{"formula": "Ge₄S₂SeTe", "sg": "Pm", "case": "3/3 superlattice", "xc": "HSE06@PBE", "theoretical bandgap [eV]": 1.1}
{"formula": "MoS₂Se₂W", "sg": "P6̄m2", "case": "2/2 superlattice", "xc": "PBE+D3(BJ)", "remark": "doubtful", "one-third of the trace of the high-frequency dielectric tensor": 13.32, "polarization-averaged long-wavelength refractive index": 3.650}
{"formula": "CdMgSe₄Zn₂", "sg": "P3m1", "xc": "PBE0@PBE", "theoretical bandgap [eV]": 2.7}
{"formula": "HfO₈TiW₂", "sg": "Pmmm", "case": "1/1 superlattice", "xc": "r²SCAN", "remark": "doubtful: it includes the strain energy of another functional's geometry", "formation energy from the elements [eV atom⁻¹]": -2.7}
{"formula": "CsO (cesium peroxide)", "sg": "Immm", "xc": "HSE06@PBE", "theoretical bandgap [eV]": 3.4}
{"formula": "AlAs₂In", "sg": "R3m", "xc": "GGA-PBE", "volume per atom [Å³ per atom]": 26}
{"formula": "CoNiSSe", "sg": "P6̄m2", "case": "4/4 superlattice", "xc": "MACE-MPA-0 (machine-learned potential)", "volume per atom [Å³ per atom]": 14}
{"formula": "SSeW", "case": "ultrathin sheet, bilayer, parallel stacking, S over W", "xc": "PBE+D3(BJ)", "lattice constant a [Å]": 3.218, "mean nearest-neighbour (NN) spacing [Å]": 2.454, "thickness t measured between outermost atomic centres [Å]": 9.473, "vertical separation of the two layer centers [Å]": 6.212}
{"formula": "CoFeNi", "sg": "Pmm2", "case": "1/1 superlattice", "xc": "WC", "density of states within about 0.4 eV of the Fermi energy [states/eV per atom]": 1.136, "spin polarization ratio near the Fermi energy [%]": -44.24, "largest atomic spin magnetic moment [μB]": 2.409}
{"formula": "Ir₄RuTiW₂", "sg": "Pmm2", "case": "2/2 superlattice", "xc": "PET-MAD-S 1.6 (machine-learned potential)", "formation energy from the elements [eV atom⁻¹]": -0.4}
{"formula": "BiScSe₂Te", "case": "ultrathin sheet, 0°-stacked bilayer with Te directly above non-interfacial Se", "xc": "PBE+D3(BJ)", "remark": "doubtful: the gap is so narrow that the bands may be crossed or inverted", "theoretical smallest direct gap [eV]": 0.033}
{"formula": "NbSeTe", "case": "sheet", "xc": "SCAN", "remark": "doubtful", "work function Φ [eV]": 5.0}
{"formula": "CoMnNi₂Pd₂Pt₂", "sg": "Pmmm", "case": "1/1 superlattice", "xc": "vdW-DF2", "magnetic moment [μB/atom]": 1.0}
{"formula": "CoCu₂Ni₄Pt", "sg": "P3m1", "case": "2/2 superlattice", "xc": "GGA-PBE", "density of states within about 0.4 eV of the Fermi energy [states/eV per atom]": 1.188, "spin polarization ratio near the Fermi energy [%]": -63.61, "largest atomic spin magnetic moment [μB]": 1.794}
{"formula": "GaTe (gallium telluride)", "case": "ultrathin sheet, bilayer, 180° twist, Te on top of Ga", "xc": "PBE+D3(BJ)", "lattice constant a [Å]": 4.073, "mean nearest-neighbour (NN) spacing [Å]": 2.564, "thickness t measured between outermost atomic centres [Å]": 13.38, "vertical separation of the two layer centers [Å]": 8.364}
{"formula": "AsGaScV", "sg": "Pmn2₁", "xc": "PET-OMAD-S (machine-learned potential)", "G_VRH [GPa]": 57.41, "Young's modulus E in the Hill approximation [GPa]": 148.1, "Γ-point frequency of the computational cell's topmost phonon branch [cm^-1]": 283.8}
{"formula": "CoFeMnNi", "sg": "Pmmm", "case": "2/2 superlattice", "xc": "GGA-PBEsol", "remark": "doubtful: it includes the strain energy of another functional's geometry", "formation energy from the elements [eV atom⁻¹]": 0.1}
{"formula": "Sb₂Se₂Te", "case": "ultrathin sheet, bilayer, 180° twist, Se on top of Sb", "xc": "LDA", "remark": "doubtful", "electron affinity (EA) [eV]": 4.5}
{"formula": "Pb₂S₂SeSn₂Te", "sg": "Pm", "case": "2/2 superlattice", "xc": "GGA-PBEsol", "Sn–neighbour distance averaged over the 2 closest atoms [Å]": 2.795, "Pb–neighbour distance averaged over the 2 closest atoms [Å]": 2.925}
{"formula": "GeO₈Si₂Sn", "sg": "Pm", "case": "2/2 superlattice", "xc": "GGA-PBEsol", "volume per atom [Å³ per atom]": 9}
{"formula": "NbRe₂Ta", "sg": "C2/m", "xc": "GGA-PBEsol", "theoretical bandgap [eV]": 0.0}
{"formula": "Cr₂S₂Se", "case": "ultrathin sheet, bilayer, parallel stacking, S over Cr", "xc": "PBE+D3(BJ)", "work function Φ [eV]": 5.0}
{"formula": "Bi₂Te₃ (bismuth telluride)", "case": "ultrathin sheet", "xc": "HSE06", "valence band maximum below the vacuum level [eV]": 5.7}
{"formula": "Ni (nickel)", "measured": "volume = 10.94 Å³/atom (293 K, diffraction)", "xc": "PET-OMat-S (machine-learned potential)", "volume per atom [Å³ per atom]": 11}
{"formula": "PtSe₂ (platinum diselenide)", "case": "ultrathin sheet, two monolayers stacked with a 180° twist, selenium above deeper-lying selenium", "xc": "r²SCAN+rVV10", "theoretical bandgap [eV]": 0.8}
{"formula": "VGeO4", "sg": "Cmmm", "case": "1 + 1 superlattice", "xc": "SevenNet-0 (machine-learned potential)", "Debye temperature (elastic) [K]": 602.5}
{"formula": "CdI₂ (cadmium iodide)", "case": "ultrathin sheet, 2L, parallel orientation, I eclipsing I", "xc": "PBE+D3(BJ)", "lattice constant a [Å]": 4.235, "mean nearest-neighbour (NN) spacing [Å]": 3.003, "thickness t measured between outermost atomic centres [Å]": 11.10, "vertical separation of the two layer centers [Å]": 7.612}
{"formula": "TiCoPtAl", "sg": "Pmmm", "xc": "SCAN", "theoretical bandgap [eV]": 0.0}
{"formula": "L12 Fe₃Pt", "measured": "a = 3.727 Å", "xc": "GGA-PBEsol", "density [g/cm3]": 12.18, "mean nearest-neighbour (NN) spacing [Å]": 2.595, "lattice constant a [Å]": 3.670, "Pt–neighbour distance averaged over the 8 closest atoms [Å]": 2.595}
{"formula": "TaNbW2Mo2", "sg": "Amm2", "case": "1 + 1 superlattice", "xc": "SevenNet-l3i5 (machine-learned potential)", "compression modulus [GPa]": 255}
{"formula": "CoPt", "sg": "P4/nmm", "case": "4 + 4 superlattice", "measured": "CoPt (P4/mmm): formation enthalpy = -25 kJ/mol (thermochemical compilation)", "xc": "GGA-PBE", "formation energy from the elements [eV atom⁻¹]": 0.0}
{"formula": "PtRuNi2Si2Ge2", "sg": "P1", "case": "2 + 2 superlattice", "xc": "revPBE", "remark": "doubtful: it includes the strain energy of another functional's geometry", "formation energy from the elements [eV atom⁻¹]": -0.4}